Computed values

Ti3NbMoAl (space group I4/mmm) by HSE06 hybrid DFT (remark: without LO-TO splitting) -> highest Γ-point phonon frequency 307 cm^-1
HfTe2 (hafnium ditelluride) (space group P6_3mc), +2% biaxial (0001) strain at constant perpendicular cell length by optB88-vdW (remark: without LO-TO splitting) -> highest Γ-point phonon frequency 169 cm^-1
PdSn2 (space group Fm-3m), [001] axis strained by +3%, remaining dimensions unchanged by r2SCAN meta-GGA (remark: without LO-TO splitting) -> highest Γ-point phonon frequency 130 cm^-1
Zr2CuAs4 (space group P-4m2), +0.75% biaxial strain parallel to (001) by r2SCAN meta-GGA (remark: without LO-TO splitting) -> highest Γ-point phonon frequency 228 cm^-1
InGaTe3 (space group Cmc2_1) by HSE06+D3(BJ) (remark: without LO-TO splitting) -> highest Γ-point phonon frequency 243 cm^-1
HfMnIrRh (space group F-43m) by DFT (PBEsol) (remark: without LO-TO splitting) -> highest Γ-point phonon frequency 207 cm^-1
InGaPAs (space group R3m), -4.5% biaxial strain in the (0001) plane by DFT-LDA (remark: without LO-TO splitting) -> highest Γ-point phonon frequency 381 cm^-1
Nb4Co3Ir (space group I4/mmm), -1.5% uniaxial strain parallel to [110] by DFT (PBEsol) (remark: without LO-TO splitting) -> highest Γ-point phonon frequency 279 cm^-1
PtTe (space group P63/mmc) by HISS (remark: without LO-TO splitting) -> highest Γ-point phonon frequency 155 cm^-1; vs measured: PtTe (R-3m): highest zone-centre phonon 185.1 cm⁻¹ (film, Raman)
Zr2MnCo6Sn3 (space group Immm) by r2SCAN meta-GGA (remark: without LO-TO splitting) -> highest Γ-point phonon frequency 247 cm^-1
CuCd2InS4 (space group I-42m) by HSE06 hybrid DFT (remark: without LO-TO splitting) -> highest Γ-point phonon frequency 314 cm^-1
ordered In2S0.5Se2.5 (space group C2/m) by PET-MAD-S 1.6 (machine-learned potential) (remark: without LO-TO splitting) -> highest Γ-point phonon frequency 227 cm^-1
W4SeTe7 (space group Cm), +1.6% uniaxial strain along [001], other dimensions held by rVV10 (remark: without LO-TO splitting) -> highest Γ-point phonon frequency 244 cm^-1
ordered TiTa0.5Nb1.5 (space group Cmmm), using the Ti2TaMo3 cell parameters by HSE06 hybrid DFT (remark: without LO-TO splitting) -> highest Γ-point phonon frequency 246 cm^-1
PbAs2Te4 (space group R-3m) by rVV10 (remark: without LO-TO splitting) -> highest Γ-point phonon frequency 173 cm^-1
Ag2Te (silver telluride) (space group P6_3/mmc) by DFT (PBEsol) (remark: without LO-TO splitting) -> highest Γ-point phonon frequency 115 cm^-1
GeSi5 (space group Imm2) by r2SCAN meta-GGA (remark: without LO-TO splitting) -> highest Γ-point phonon frequency 509 cm^-1
ThCr2Si2-type LaNi2As2, -1.5% biaxial strain parallel to (001) by HSE06 hybrid DFT (remark: without LO-TO splitting) -> highest Γ-point phonon frequency 246 cm^-1
ordered Sc0.5In0.25Ga0.25N (space group Cmmm) by r2SCAN meta-GGA (remark: without LO-TO splitting) -> highest Γ-point phonon frequency 648 cm^-1
BP (boron phosphide) (space group P-6m2), [1-100] axis strained by -3%, remaining dimensions unchanged by GFN1-xTB (tight binding) (remark: without LO-TO splitting) -> highest Γ-point phonon frequency 1001 cm^-1; vs measured: unstrained BP (zinc blende, F-43m): highest zone-centre phonon 794 cm⁻¹ (300 K, Raman scattering)
Na4InI5 (space group Immm) by PET-MAD-S 1.6 (machine-learned potential) (remark: without LO-TO splitting) -> highest Γ-point phonon frequency 155 cm^-1
PdAuSn4 (space group P4/mmm) by DFT (PBEsol) (remark: without LO-TO splitting) -> highest Γ-point phonon frequency 159 cm^-1
CuTiSn (space group P63mc) by PET-OMAD-S (machine-learned potential) (remark: without LO-TO splitting) -> highest Γ-point phonon frequency 237 cm^-1
brookite titanium dioxide (space group Pbca), [001] axis strained by +1.6%, remaining dimensions unchanged by r2SCAN+D3(BJ)-ATM (remark: without LO-TO splitting) -> highest Γ-point phonon frequency 845 cm^-1; vs measured: unstrained TiO2 (P42/mnm): highest zone-centre phonon 828 cm⁻¹ (300 K, polarised Raman)